Calculated properties

formula; symmetry; case; method; remark; result; lab value
Mg2 Pb3 S6 Sn1; P3m1, no. 156; neutral vacant magnesium site (site 1 of 2), 36-atom cell, μ_i = μ_i(pure element); PET-OMAD-S (machine-learned potential); -; defect formation energy 3.0 eV; -
SiO₂ (silicon dioxide); Pna2₁, no. 33; -; HSE06@PBE; -; calculated band gap 7.5 eV; SiO2 (phase not stated): band gap = 9.0 eV (indirect)
Cd1 Sn1 Te2; P2/m, no. 10; neutral cadmium on the tellurium site (site 2 of 4), 24-atom cell, μ_i = μ_i(pure element); DFT (PBE); -; defect formation energy 1.2 eV; -
WMo4; Fmmm; (010) surface, 6.7 Å film; DFT (PBEsol); -; density of states within about 0.2 eV of the Fermi level 0.912 states/eV per atom; -
In2 S1 Se1; P6₃mc, no. 186; two-dimensional (2D) nanosheet, 1L; rVV10; doubtful; ionization potential 6.4 eV; -
Pb3GeSi3C5; P3m1; Sb substituting for Pb (site 1 of 3), 1 in 9; vdW-DF-C09; doubtful: it includes the strain energy of another functional's geometry; substitution energy -0.3 eV; -
WC-type NbN; P-6m2; -; DFT (PBE); -; density of states within about 0.4 eV of the Fermi level 0.125 states/eV per atom; -
cubic yttria; Ia-3, no. 206; scandium-for-yttrium substitution (site 2 of 2), substituted fraction x = 1/16; SevenNet-l3i5+D3(BJ) (machine-learned potential); -; substitution energy 0.2 eV; -
HfTaTe4; P2/m; Bi substituting for Te (next to 2 Hf and 1 Ta), 1 in 16; r2SCAN+D3(BJ); -; "lattice constant a 6.625 Å; lattice constant b 3.817 Å; lattice constant c 6.800 Å; mean distance from the doped site to its 3 nearest neighbours 2.928 Å; change in volume per atom 0.073 %"; -
Fe1 Ni1; -; thin (101)-oriented layer, thickness ≈ 10 Å, Pt substituted for the outermost Fe; DFT-LDA; -; net moment 1.1 μB per atom; -
Cs2KRbS6; Cm; (010) surface, 7.6 Å film; DFT-LDA; -; calculated smallest direct gap 1.544 eV; -
Hg1 S3 Sb1; P-1, no. 2; two-dimensional (2D) nanosheet, 1L; PBE+D3(BJ); -; electron affinity 4.9 eV; -
Co1 Zn1; P6₃/mmc, no. 194; -; DFT (PBE); doubtful; mean Fermi velocity 2.533 10⁵ m/s; -
Ba2ScTaO6; P4/mmm; -; HSE06+D3(BJ)-ATM; -; "calculated widest gap near the Fermi level 2.406 eV; calculated gap between filled and empty levels 2.406 eV"; Ba2ScTaO6 (Fm-3m): band gap = 4.66 eV (powder, diffuse reflectance)
Bi2 In1 Tl1 (100); Pmma, no. 51; 9.7 Å thick; DFT (PBEsol); -; work function 3.9 eV; -
Cd2Hg2Se3Te; Pm; neutral Te vacancy, 32-atom cell; HSE03; -; "calculated widest gap near the Fermi level 1.257 eV; calculated gap between filled and empty levels 1.257 eV"; -
SiC (silicon carbide); Imm2, no. 44; gallium-for-silicon substitution, -3% biaxial strain in the (110) plane, 1/16 doping; DFT (PBEsol); doubtful; substitution energy 2.8 eV; -
CdZnSeTe; R3m; -; SevenNet-0+D3(BJ) (machine-learned potential); -; volume 28 Å³ per atom; -
Hf1 Se2 Sn1 Te2; Pm, no. 6; two-dimensional (2D) nanosheet, 1L; DFT-LDA; -; energy of formation -0.6 eV per atom; -
Co3Fe2Pt; Pmm2; -; DFT (PBEsol); -; calculated band gap 0.0 eV; -
S1 Se5 W3; -; two-dimensional (2D) nanosheet; DFT (PBEsol); doubtful; electron affinity 3.5 eV; -
Fe₂B (diiron boride); I4/mcm, no. 140; -; DFT (PBEsol); -; "lattice constant a 4.984 Å; lattice constant c 4.157 Å; density 7.880 g/cm³; mean distance to the nearest neighbour 2.113 Å; shortest distance between two atoms 2.078 Å"; a = 5.109, c = 4.249 Å (tetragonal I4/mcm, 0 K), density = 7.3 g/cm³ (298 K)
TlBiTe₂ (thallium bismuth telluride); -; thin (11-20)-oriented layer, thickness ≈ 11 Å, Sc substituted for the outermost Bi; DFT (PBE); -; electron affinity 3.9 eV; -
MgZnO2; R-3m; (11-20) surface, 4.5 Å film; HSE06@PBE; -; ionization potential 5.6 eV; -